DFT results

| formula | symmetry | experimental value | functional | remark | volume [Å^3/atom] |
|---|---|---|---|---|---|
| 1T-VSe₂ | P-3m1, No. 164 | - | r²SCAN+rVV10 | - | 20.5 |
| Ruddlesden–Popper Ti₂Sr₃O₇ | I4/mmm, No. 139 | volume 12.92 Å³/atom (diffraction) | LDA | - | 12.3 |
| TaCl5 | C2/m | volume 26.38 Å³/atom (193 K, diffraction) | r2SCAN | - | 28.9 |
| GaGd₄SbS₉ | Aea2, No. 41 | volume 22.16 Å³/atom (293 K, diffraction) | B3LYP | - | 24.0 |
| Hg₃Tl₂Te₄ | C2/c, No. 15 | volume 31.42 Å³/atom (293 K, diffraction) | PBE0 | - | 34.8 |
| orthorhombic ZnSiN₂ | Pna2₁, No. 33 | - | rVV10 | - | 10.7 |
| SrB6 | Pm-3m | - | revTPSS | - | 10.4 |
| BaZnP2O7 | P-1 | volume 13.01 Å³/atom (diffraction) | BLYP | - | 14.6 |
| perite (BiPbO₂Cl) | - | volume 19.49 Å³/atom (diffraction) | r2SCAN | - | 19.8 |
| MgO | Fm-3m | volume 9.33 Å³/atom (diffraction) | r²SCANh | - | 9.2 |
| Bi₄GeTe₇ | P-3m1, No. 164 | - | revPBE | it relaxed far from the starting structure | 44.8 |
| SnCoTi | F-43m, No. 216 | volume 18.08 Å³/atom (diffraction) | PBEsol | - | 16.9 |